DFT results

With PBE+U, we obtain for CaCoSi2O6 (space group C2/c) (spins ferromagnetic) a largest local magnetic moment (spin contribution) of 2.662 Bohr magnetons. In experiments on CaCoSi2O6 (C2/c), the ordered moment is 3.3 μB (for Co, neutron powder diffraction).